Computed values

r2SCAN+rVV10 run on LiBi3S5 in C2/m finished: shear modulus = 23 GPa, Young's modulus = 60 GPa
r2SCAN+U run on ordered K1.875Na0.125NiO2 in Cm finished: shear modulus = 17 GPa, Young's modulus = 43 GPa
r2SCAN+rVV10 run on HgIn4S6 in C2/m finished: shear modulus = 32 GPa, Young's modulus = 82 GPa
r2SCAN run on WPd4 in I4/m finished: shear modulus = 86 GPa, Young's modulus = 229 GPa
r2SCAN run on ErMg2SeS2 in P-3m1 finished: shear modulus = 51 GPa, Young's modulus = 126 GPa
r2SCAN+rVV10 run on Cs4AgCdSnSb in Cm finished: shear modulus = 6 GPa, Young's modulus = 15 GPa
r2SCAN+rVV10 run on ScOBr (scandium oxybromide) in Pnma finished: shear modulus = 23.7 GPa, Young's modulus = 60.6 GPa
r2SCAN run on CrRu5B12 in P-62m finished: shear modulus = 225 GPa, Young's modulus = 544 GPa
r2SCAN run on Mn3FeNi6 in Pm finished: shear modulus = 76 GPa, Young's modulus = 199 GPa
r2SCAN run on Mn3Sb in P63/mmc finished: shear modulus = 36 GPa, Young's modulus = 91 GPa
r2SCAN run on Ti3NbC4 in I4/mmm finished: shear modulus = 208 GPa, Young's modulus = 499 GPa [experiment: Ti0.75Nb0.25C (alloy, Fm-3m): Young's modulus 497 GPa (nanoindentation)]
r2SCAN+rVV10 run on Ge3Se2S in Pnma finished: shear modulus = 21 GPa, Young's modulus = 50 GPa
r2SCAN run on V5C2 in C2/c finished: shear modulus = 127 GPa, Young's modulus = 329 GPa
r2SCAN run on HgSn4 in P6/mmm finished: shear modulus = 16 GPa, Young's modulus = 43 GPa
r2SCAN run on ScBe6C4 in R-3m finished: shear modulus = 186 GPa, Young's modulus = 424 GPa
r2SCAN run on ScW4C5 in P6_3/mmc finished: shear modulus = 222 GPa, Young's modulus = 547 GPa
r2SCAN+rVV10 run on Tl2GeCl6 in Fm-3m finished: shear modulus = 12 GPa, Young's modulus = 31 GPa
r2SCAN run on Ca5SnGeTe3 in Amm2 finished: shear modulus = 26 GPa, Young's modulus = 65 GPa
r2SCAN+rVV10 run on ThHf8Se18 in R-3m finished: shear modulus = 22 GPa, Young's modulus = 55 GPa
r2SCAN+rVV10 run on Hg2GeTe4 in Pc finished: shear modulus = 16 GPa, Young's modulus = 40 GPa
r2SCAN run on SnP in I4mm finished: shear modulus = 43 GPa, Young's modulus = 105 GPa
r2SCAN+rVV10 run on AgGeSbO5 in Pna2_1 finished: shear modulus = 41 GPa, Young's modulus = 104 GPa
PBEsol run on Nb3SiC3 in P6_3/mmc finished: shear modulus = 160 GPa, Young's modulus = 401 GPa
r2SCAN run on Cr2IrB6 in Cmcm finished: shear modulus = 250 GPa, Young's modulus = 587 GPa
r2SCAN+rVV10 run on (PH4)Br·3HF in R3 finished: shear modulus = 3 GPa, Young's modulus = 9 GPa
r2SCAN+rVV10 run on CuMgHg2GaTe5 in C2221 finished: shear modulus = 17 GPa, Young's modulus = 44 GPa
r2SCAN run on Ac2CuSbTe5 in Pnma finished: shear modulus = 17 GPa, Young's modulus = 43 GPa
r2SCAN run on Mo4ReSi3 in I4/mcm finished: shear modulus = 122 GPa, Young's modulus = 319 GPa
r2SCAN run on MgS in F-43m finished: shear modulus = 21 GPa, Young's modulus = 57 GPa
r2SCAN run on Sc4N3 in C2/c finished: shear modulus = 119 GPa, Young's modulus = 285 GPa
r2SCAN+rVV10 run on α-sodium metavanadate finished: shear modulus = 21 GPa, Young's modulus = 53 GPa
r2SCAN+rVV10 run on ZrNbRu4InSn in P4/mmm finished: shear modulus = 117 GPa, Young's modulus = 299 GPa